According to HSE, the (010) surface of GaAlB2P4 (Cm) (8.7 Å film) has a calculated smallest direct gap of 1.600 eV. According to HSE, the (100) surface of CdZn4S4Se (I-4m2) (5.8 Å film) has a calculated smallest direct gap of 2.926 eV. At the GGA-PBEsol level, the (10-10) surface of Zn3S2Te (P63mc) (6.8 Å film) shows a calculated smallest direct gap of 0.593 eV. According to HSE, the (010) facet of monoclinic calcium tantalum oxide (CaTa2O6) (C2/m) (5.7 Å slab) has a calculated smallest direct gap of 5.471 eV. At the HISS level, monoclinic HgPb2S2I2 (C2/m) shows a calculated smallest direct gap of 3.358 eV and a hole mass (harmonic mean over directions) of 3.228 m_e. At the HSE level, trigonal cesium thallium zinc antimonide (CsTlZn2Sb2) (P-3m1) shows a calculated smallest direct gap of 1.034 eV. According to evGW0@PBEsol, rock-salt KBr (Fm-3m) has a calculated smallest direct gap of 7.015 eV and a median energy of the optical transitions of 11.94 eV. As measured, KBr (Fm-3m) has an optical gap of 6.7 eV (lowest absorption peak). According to HSE, Cu2InAlS4 (I-42m) has a calculated smallest direct gap of 1.794 eV. According to HSE03, the (010) facet of monoclinic silver cadmium gallium selenide (AgCd2GaSe4) (Cm) (10.4 Å slab) has a calculated smallest direct gap of 1.696 eV. Measurements on bulk AgCd2GaSe4 (Pmn21) find a band gap of 1.7 eV (293 K, optical absorption edge). At the HSE03 level, tetragonal Al2SiSe (I-42d) shows a calculated smallest direct gap of 1.809 eV and a hole mass (harmonic mean over directions) of 0.551 m_e. According to HISS+SOC, an ultrathin sheet of trigonal lithium palladium iodide (Li2PdI6) (P-31m) (number of layers: 1) has a calculated smallest direct gap of 1.385 eV. At the HSE12 level, the (010) facet of monoclinic rubidium selenide (Rb2Se5) (C2/m) (21.2 Å slab) shows a calculated smallest direct gap of 1.850 eV. At the HSE12 level, the (11-20) facet of rhombohedral beryllium mercury sulfide (BeHgS2) (R3m) (7.5 Å slab) shows a calculated smallest direct gap of 2.978 eV. According to HISS, rhombohedral beryllium zinc selenide (BeZn3Se4) (R3m) has a calculated smallest direct gap of 3.221 eV. According to HSE, Li6S2Se (I4/mmm) has a calculated smallest direct gap of 4.384 eV. According to HSE, the (110) facet of cubic magnesium oxide (MgO2) (Pa-3) (5.1 Å slab) has a calculated smallest direct gap of 3.837 eV. When MgO2 (Pa-3) is measured, the optical gap is 4.41 eV (nanostructure, UV-Vis absorption).